First-principles data

cubic Li2Zn3Te4 (P-43m)
functional: GGA-PBEsol
volume: 26.0 Å³/atom

zinc-blende GaP (F-43m)
functional: PBE+D3(BJ)
volume: 20.7 Å³/atom
experiment: volume = 20.24 Å³/atom (diffraction)